crystal, symmetry, functional, average volume per atom [Å³/atom], lab value
Sm3O3(PO4), P21/c, DFT (r2SCAN), 16, -
LaCrO₃ (lanthanum chromium oxide), "Pnma, no. 62", r2SCAN+U, 12, volume = 11.77 Å³/atom (diffraction)
Bi₄As₃Se, "Pm, no. 6", r2SCAN+rVV10, 28, -
LiCaBr3Cl2, Pnma, DFT (r2SCAN), 28, -
Cu₃CdO₄, "Pm3̄n, no. 223", r2SCAN+U, 11, -
NaPrSnSeS₂, "P3m1, no. 156", r2SCAN+rVV10, 26, -
wurtzite magnesium telluride, -, r2SCAN+rVV10, 33, volume = 32.42 Å³/atom (diffraction)
GeSiAs, R-3m, r2SCAN+D4, 23, -
Ag₂Cd₂Ga₂Te₃Se₃, "C2, no. 5", DFT (r2SCAN), 29, -
CaNbN₂, "R3̄m, no. 166", DFT (r2SCAN), 12, -
Sr3Bi2S5F2, Imm2, hybrid DFT (HSE06), 24, -
ScInO, R-3m, DFT (r2SCAN), 18, -
Os₄GaGe₃, "R3, no. 146", r2SCAN+rVV10, 14, -
CaMgAg₅, "I4̄m2, no. 119", DFT (r2SCAN), 20, -
ZnNi₃O₅, "Pbcm, no. 57", r2SCAN+U, 9, -
C14 MgZn₂, -, DFT (r2SCAN), 16, volume = 16.23 Å³/atom (diffraction)
MgCd₃Sb₂As₆, "P1, no. 1", r2SCAN+rVV10, 26, -
BiMnSnO5, Pbam, r2SCAN+U, 13, -
KBaInTe₂, "R3m, no. 160", DFT (r2SCAN), 43, -
LiCdSb, "F4̄3m, no. 216", r2SCAN+rVV10, 24, -
Rb4Pd, Pmmn, r2SCAN+rVV10, 66, -
Hf₂O, "P3̄m1, no. 164", DFT (r2SCAN), 15, -
FePt₁₂O₁₆, "Fm3̄, no. 202", r2SCAN+U, 12, -
Ni₄ScIn₆SnO₁₆, "P2/m, no. 10", r2SCANh, 12, -